Formula  Space group  Case  observed  Method  Result
Cd3Mg2S3Se2  R3m  -  -  PET-OMat-S (machine-learned potential)  single-crystal elastic constant C44 14.59 GPa; Poisson's ratio from the Hill-averaged bulk and shear moduli 0.346; polycrystalline longitudinal elastic wave velocity v_l 4.234 km/s; transverse elastic wave velocity in the polycrystal 2.052 km/s; elastic Debye temperature θ_D 230.6 K
HP1-silicon(IV) sulfide  -  external pressure of 8 GPa  SiS2 (I-42d) at ambient pressure: volume 21.34 Å³/atom (diffraction)  PET-OMAD-S+D3(BJ) (machine-learned potential)  atomic volume 17 Å³/atom